First-principles data

O3-LiCoO2 by r²SCAN => formation energy -1.8 eV/atom [observed: formation enthalpy = -679.6 kJ/mol (powder, 300 K)]
Ca2Al7GaO14 (P1, triclinic) by r²SCAN (remark: doubtful) => hole mass (harmonic mean over directions) 1.751 m_e
Sr2Ge (Fm-3m) by HLE16 => birefringence (extraordinary less ordinary index) 0.000
TiAuZnGa (Pmmm, orthorhombic) by PET-OMat-S (machine-learned potential) => shear modulus (Hill average) 44.22 GPa, Young's modulus (Hill average) 117.4 GPa, Poisson's ratio (Hill average) 0.328, longitudinal speed of sound in a polycrystal 4.197 km/s, transverse speed of sound in a polycrystal 2.124 km/s, elastic Debye temperature 280.8 K
Ta2O5 (Cmmm), +0.8% biaxial strain in the (010) plane by DD-RSH-CAM => calculated smallest direct gap 5.003 eV [observed: unstrained Ta2O5 (Amm2): band gap = 4.0 eV (powder, diffuse reflectance)]
SrLaAg2P2 (P-3m1, trigonal) by SOGGA => formation energy -0.8 eV/atom
BeCdGe2As4 (I-42m, tetragonal) by HSE06 (remark: doubtful: the gap is so narrow that the bands may be inverted) => hole mass (harmonic mean over directions) 0.101 m_e
MgB2C2 (Pnnm, orthorhombic) by r²SCAN+D3(BJ)-ATM (remark: without LO-TO splitting) => highest zone-center phonon 1171 cm-1
GeSi3 (I-42d, tetragonal) by LC-ωPBE => volume 20 Å³/atom
SnSi7 (P3m1, trigonal), ε = -2.4% along [1-100], all other strain components zero by HSE06 => density of states within about 0.2 eV of the Fermi level 0.038 states/eV per atom
δ′-NbN by mBEEF => volume 10 Å³/atom [observed: volume = 10.55 Å³/atom (diffraction)]
Pb2MgS3 (P-3m1) by HSE06 (remark: without LO-TO splitting) => highest zone-center phonon 287 cm-1
TiAlO3 (R-3), +0.5% biaxial strain in the (0001) plane by PBEsol => density of states within about 0.2 eV of the Fermi level 0.394 states/eV per atom, spin polarisation near the Fermi level 98.03 %, largest spin moment on one atom 0.699 μB, energy relative to the unstrained cell 0.654 meV/atom, mean in-plane stress, positive in tension 2.119 GPa
TaTi2W2Mo (Amm2, orthorhombic) by PBEsol => bulk modulus 215 GPa
InAuNiSn (P3m1, trigonal) by WC => volume 19 Å³/atom
YLuB2 (P-1, triclinic) by r²SCAN => formation energy -0.5 eV/atom
NaGaO2 (R-3m), +1% biaxial strain in the (0001) plane by r²SCAN (remark: without LO-TO splitting) => highest zone-center phonon 570 cm-1
TaSbO5 (P4/nmm, tetragonal) by PBEsol => bulk modulus 131 GPa
KC (Immm, orthorhombic) by MACE-MPA-0 (machine-learned potential) => formation energy 0.2 eV/atom
ScGaZnO4 (R3m, rhombohedral), ε_biax = +1.5% in the (0001) plane by r²SCAN => volume 11 Å³/atom
Na2Mg2SbP (P4mm, tetragonal), periodic 1/1 multilayer by HSE06 => calculated band gap 1.5 eV
Cu2ZnSiO4 (C2/m, monoclinic) by HSE06 (remark: without LO-TO splitting) => highest zone-center phonon 792 cm-1
Ta2Al (P6_3/mmc, hexagonal) by LDA (VWN) => density of states within about 0.2 eV of the Fermi level 0.662 states/eV per atom
NbReSeTe3 (P3m1) by vdW-DF-C09 (remark: doubtful: a missing or small moment may come from starting with too little spin, or none) => magnetic moment 0.0 μB/atom
Ca2ZrMnO6 (Fm-3m, cubic) by r²SCAN (remark: not the ground state) => lowest optical phonon at the zone centre (negative if imaginary) -209.3 cm⁻¹
V2MoRu (P4/mmm, tetragonal) by PET-OMAD-S (machine-learned potential) => formation energy -0.3 eV/atom
TiAgAl5 (P4/mmm) by SCAN => volume 17 Å³/atom
TaRuNiCu (Pmmm), -1.6% biaxial strain in the (001) plane by HSE06 => calculated band gap 0.0 eV
Sc3InY2N6 (P3m1, trigonal) by PBEsol => lowest optical phonon at the zone centre (negative if imaginary) 80.68 cm⁻¹
V6Mo3ZnSn2 (Immm) by PBEsol => longitudinal speed of sound in a polycrystal 5.410 km/s, transverse speed of sound in a polycrystal 2.293 km/s, elastic Debye temperature 314.7 K
TiW5Sb2 (P-4m2) by optB86b-vdW => formation energy 0.3 eV/atom
Ta3Co3Rh2 (Amm2, orthorhombic) by HSE06 => calculated band gap 0.0 eV